Computed values

B1WC predicts that AsCaCdH (#186) has a calculated band gap of 1.90 eV.
Hartree-Fock predicts that SrB2C2 (I4/mcm) has a calculated band gap of 6.17 eV.
DFT (PBEsol) gives ordered Mg0.5Zn0.5Te (#160) (-0.75% (0001) biaxial strain) a calculated band gap of 1.34 eV.
rSCAN predicts that BeCuP (P63mc) has a calculated band gap of 0.00 eV.
HISS predicts that AlCsH6NaRb (#216) (under biaxial strain of +1% in the (001) plane, other dimensions fixed) has a calculated band gap of 3.69 eV.
r2SCAN+D4 gives F3O3Rb3Te (#146) (at the lattice parameters of Cs3TeO3F3) a calculated band gap of 3.19 eV.
r2SCAN meta-GGA predicts that C3GeSi10 (#160) has a calculated band gap of 0.00 eV.
HSE06 hybrid DFT predicts that AlBGa4N6 (#146) (at a pressure of 8 GPa) has a calculated band gap of 4.36 eV.
DFT (PBEsol) predicts that NiOSc2 (#160) has a calculated band gap of 0.00 eV.
DFT (PBEsol) gives infinite-layer CaCuO2 (+2% strain along [100], no Poisson relaxation) a calculated band gap of 0.00 eV. In experiments on unstrained CaCuO2 (P4/mmm), the band gap is 1.5 eV.
TASK gives GaAl2N3 (P3m1) (-3% uniaxial strain along [0001], other dimensions held) a calculated band gap of 4.39 eV. In experiments on GaAl2N3 (alloy, P63mc), the band gap is 4.87 eV (film, optical transmittance and reflectance).
SCAN+rVV10 gives AlBiO2 (#12) a calculated band gap of 0.00 eV.